Simulation summary

| Formula | Symmetry | System | observed | Theory | Result |
|---|---|---|---|---|---|
| Co3FeNi4 | Immm, No. 71 | cell parameters taken from FePt3Ni4 | - | DFT-PBEsol | DOS near E_F (about ±0.2 eV) 1.358 states/eV per atom; spin polarization P close to the Fermi level -76.16 %; largest on-site spin moment 2.798 Bohr magnetons |
| C6H18N8O6S2 | P-1 | -1.2% biaxial strain in the (001) plane | unstrained C6H18N8O6S2 (P-1): volume 9.19 Å³/atom (100 K, diffraction) | rVV10 | average volume per atom 8.9 Å3/atom |